First-principles data

formula	symmetry	case	method	result	observed
trigonal ordered InTe0.5Se0.25S0.25	P3m1, no. 156	-	PET-OMat-S+D3(BJ) (machine-learned potential)	C44 8.37 GPa; isotropic Poisson ratio (VRH) 0.298	-
Sn2GeSiO8	Cmm2	-	DFT-PBEsol	formation enthalpy -1.93 eV/atom	-
rhombohedral InGaNAs	R3m, no. 160	+1% biaxial strain parallel to (11-20)	DFT-PBEsol	lattice parameter a 3.622 Å; unit-cell parameter c 20.04 Å; density ρ 6.049 g/cm³; mean nearest-neighbor separation 2.237 Å; distance from nitrogen to the closest atom in its first coordination shell 2.118 Å; largest N–ligand distance in the first coordination shell 2.173 Å	-
hexagonal TaPI	P-6m2, no. 187	-	r²SCAN+D3(BJ)	atomic volume 23.2 A^3/atom	-
trigonal Cd6S4SeTe	P3m1, no. 156	-	DFT-PBEsol	atomic volume 26.6 A^3/atom	-
Ga3PAs2	P3m1	-	PET-OMAD-S (machine-learned potential)	bulk modulus B0 68 GPa	-
orthorhombic TiTaNb2Co4	Amm2, no. 38	-	DFT-PBEsol	largest Ti–ligand distance in the first coordination shell 2.853 Å	-
delta′-Ti2N	I4_1/amd, no. 141	-	DFT (LDA)	lattice parameter a 4.078 Å; unit-cell parameter c 8.706 Å; density ρ 5.034 g/cm³; mean nearest-neighbor separation 2.017 Å	a = 4.149, c = 8.786 Å (powder neutron diffraction); Ti2N (P42/mnm): density 4.913 g/cm³ (X-ray density)
trigonal ordered HfS0.5Se1.5	P3m1, no. 156	-	PET-MAD-S 1.6+D3(BJ) (machine-learned potential)	lowest ω_opt(Γ) (< 0 if imaginary) 18.91 cm⁻¹	-
trigonal SrSn2Sb2	P-3m1, no. 164	-	optB88-vdW	density of electronic states g(E) within roughly 0.2 eV on either side of the Fermi level 0.461 states/eV per atom	-
monoclinic NbW3S7Se	Pm, no. 6	-	rVV10	density of electronic states g(E) within roughly 0.4 eV on either side of the Fermi level 0.234 states/eV per atom	-
PbBiFeTiO6	Imm2	+1% biaxial strain in the (001) plane	DFT-r2SCAN	largest Bi–ligand distance in the first coordination shell 2.278 Å; lattice strain perpendicular to the (001) planes -1.905 %	-